First-principles data

Pb2TiSnO6 in Pmm2 / PBE / formation enthalpy -1.82 eV atom⁻¹
Si2CGe in P3m1, -0.8% biaxial strain in the (11-20) plane / GFN1-xTB (tight binding) / electronic density of states near the Fermi level (within about 0.2 eV) 0.068 states/eV per atom / energy difference ΔE with respect to the unstrained lattice 1.653 meV/atom / mean biaxial stress (tension positive) -2.042 GPa
C in Ia-3, -2.4% biaxial strain in the (110) plane / SCC-DFTB (tight binding) / average volume per atom 5.4 Å^3/atom; vs expt.: unstrained C (Fd-3m): volume 5.67 Å³/atom (303 K, diffraction)
HfBaO2S in P4/mmm, at 3 GPa / HSE06@PBE / calculated energy band gap 3.65 eV